First-principles data

According to PET-MAD-S 1.6+D3(BJ) (machine-learned potential), SnCO4 (No. 9) (-2% biaxial strain in the (001) plane) has a volume of 11.5 Å³/atom.
According to PET-MAD-S 1.6 (machine-learned potential), MgScS2I (No. 119) (+1.5% biaxial strain in the (001) plane) has a volume of 27.2 Å³/atom.
As measured, MnSb (P63/mmc) has a volume of 21.57 Å³/atom (diffraction). At the MACE-MPA-0 (machine-learned potential) level, NiAs-type MnSb (No. 194) shows a volume of 20.2 Å³/atom.
At the PBE+U level, CaMn3Ge4O12 (No. 204) shows a volume of 10.4 Å³/atom.
At the DFT-PBEsol level, Cs2SnGeBr3Cl3 (No. 47) (+3% biaxial strain in the (001) plane) shows a volume of 34.7 Å³/atom.
According to DFT-PBE, BeCd2O3 (No. 44) has a volume of 12.9 Å³/atom.
At the DFT-r2SCAN level, TiV4Si3 (No. 140) (-3% biaxial strain in the (001) plane) shows a volume of 12.7 Å³/atom.
According to MACE-MPA-0 (machine-learned potential), Ba2PbSnO6 (Fm-3m) has a volume of 15.5 Å³/atom.
According to rev-vdW-DF2, GeBiSb3Te7 (No. 156) (+0.75% biaxial strain in the (0001) plane) has a volume of 32.3 Å³/atom.
As measured, NiZn (Pm-3m) has a volume of 12.30 Å³/atom (diffraction). According to DFT-PBE, NiZn (No. 166) (started as CuPt type) has a volume of 12.2 Å³/atom.
According to SevenNet-l3i5 (machine-learned potential), B2 CoSi has a volume of 10.8 Å³/atom.
According to GFN1-xTB (tight binding), Ti3MoCN3 (No. 38) (-1% biaxial strain in the (001) plane) has a volume of 9.3 Å³/atom.
At the DFT (LDA) level, InB5N3P3 (No. 38) shows a volume of 12.9 Å³/atom.
As measured, HgO (Pnma) has a volume of 16.07 Å³/atom (diffraction). At the revPBE+D3(BJ) level, orthorhombic HgO shows a volume of 17.0 Å³/atom.
Experimentally, Cu (Fm-3m) has a volume of 11.58 Å³/atom (diffraction). At the rSCAN level, fcc Cu shows a volume of 11.5 Å³/atom.
According to rev-vdW-DF2, ReMoO6 (No. 38) has a volume of 12.5 Å³/atom.
Experiment gives unstrained TaSe2 (P63/mmc) a volume of 21.75 Å³/atom (diffraction). At the optB88-vdW level, 1T-TaSe2 (No. 164) (+1% biaxial strain in the (0001) plane) shows a volume of 23.1 Å³/atom.
At the SevenNet-l3i5 (machine-learned potential) level, AuCdSn2 (No. 187) (+2.4% uniaxial strain along [11-20]) shows a volume of 25.7 Å³/atom.
According to PET-OMAD-S (machine-learned potential), YGaAlN3 (P21) (+2.4% uniaxial strain along [010]) has a volume of 12.9 Å³/atom.
At the PET-OMat-S (machine-learned potential) level, Ag5CuSn2 (No. 25) shows a volume of 18.7 Å³/atom.
At the DFT-PBEsol level, Al3C2Si (No. 194) shows a volume of 11.7 Å³/atom.
Experimentally, LaCuOS (P4/nmm) has a volume of 17.00 Å³/atom (diffraction). At the MACE-MPA-0 (machine-learned potential) level, LaCuOS (No. 129) shows a volume of 17.1 Å³/atom.
According to MACE-MPA-0 (machine-learned potential), Ta3W3N4 (No. 99) has a volume of 11.7 Å³/atom.
At the PBE+U level, Pb2CaMoO6 (No. 225) shows a volume of 14.6 Å³/atom.
When unstrained CsCl (Fm-3m) is measured, the volume is 43.24 Å³/atom (diffraction). At the DFT-PBEsol level, B1 CsCl (+1% biaxial strain in the (001) plane) shows a volume of 41.8 Å³/atom.
At the DFT-PBEsol level, CsPbBr2I (No. 123) shows a volume of 43.5 Å³/atom.
According to MACE-MPA-0 (machine-learned potential), Cd3Al2SnO8 (No. 8) has a volume of 12.7 Å³/atom.
At the DFT-PBE level, ScTaO4 (No. 36) (+1.6% biaxial strain in the (100) plane) shows a volume of 13.3 Å³/atom.
In the lab, unstrained AgNO2 (Imm2) shows a volume of 14.10 Å³/atom (diffraction). According to DFT (LDA), AgNO2 (No. 44) (+1.2% uniaxial strain along [100]) has a volume of 12.3 Å³/atom.
At the DFT-PBEsol level, AlGaN2 (No. 26) shows a volume of 10.9 Å³/atom.
At the MACE-MPA-0+D3(BJ) (machine-learned potential) level, AlSi2NbO8 (I-4m2) shows a volume of 9.9 Å³/atom.
At the DFT-PBEsol level, Pb2TiVO6 (P4/mmm) shows a volume of 11.7 Å³/atom.